DFT results

Calculations on Mg4SSe2Te in Aem2 with DFT-PBEsol yield a volume of 27 Å³ per atom. Calculations on Cs2LiNF6 in Fm-3m with DFT (LDA) (remark: doubtful) yield a hole mass (harmonic mean over directions) of 4.299 m_e. With MS-B86bl, we obtain for Hf2Mn4Al3 in P-3m1 (spins ferromagnetic) (remark: doubtful: it includes the strain energy of another functional's geometry) a formation energy of -0.2 eV per atom. With DFT-PBEsol, we obtain for Ag2CuSn2 in C2/m a formation energy of 0.1 eV per atom. With TM, we obtain for Pt3O8 in R-3 (+1% biaxial strain in the (0001) plane) a density of states within about 0.4 eV of the Fermi level of 0.650 states/eV per atom, an energy relative to the unstrained cell of 1.547 meV/atom and a mean in-plane stress, positive in tension of 2.701 GPa. With DFT-PBEsol, we obtain for Sr2YFe3O9 in P-3m1 a calculated band gap of 0.0 eV. With PET-OMat-S (machine-learned potential), we obtain for Mn8Zn in I4/mmm a formation energy of 0.1 eV per atom. With BEEF-vdW, we obtain for ScCoF6 in R-3 a net magnetic moment of 0.5 μB per atom. Calculations on Sc2IrAgAl4 in Amm2 (ε_biax = -0.5% in the (010) plane) with TM yield a density of states within about 0.2 eV of the Fermi level of 0.442 states/eV per atom. Calculations on PuIn2 in Fd-3m with DFT-HSE06 (remark: doubtful: the average over energy may be far from the value at the Fermi level itself, and can even change the other way) yield a density of states within about 0.2 eV of the Fermi level of 0.837 states/eV per atom. With MACE-MPA-0 (machine-learned potential), we obtain for Nb2CoTa5 in Imm2 (remark: without LO-TO splitting) a highest zone-center phonon frequency of 201 cm⁻¹. With HISS, we obtain for Mn3Si in Pm-3n (pressure: 2 GPa) (remark: doubtful) a volume of 16 Å³ per atom. When Mn3Si (Fm-3m) at ambient pressure is measured, the volume is 11.71 Å³/atom (diffraction). Calculations on C6H4F4Br2P2 in P-1 with HSE06+D3 yield a calculated smallest direct gap of 3.887 eV and a hole mass (harmonic mean over directions) of 3.011 m_e. Calculations on Ta3Nb4 in I4/mmm with DFT-PBEsol yield a bulk modulus of 193 GPa. Calculations on MgHgCdS3 in P3m1 with DFT-PBEsol yield a formation energy of -0.7 eV per atom. Calculations on K2BiRuO6 in Fm-3m with DFT (LDA) (remark: doubtful: it includes the strain energy of another functional's geometry) yield a formation energy of -1.5 eV per atom.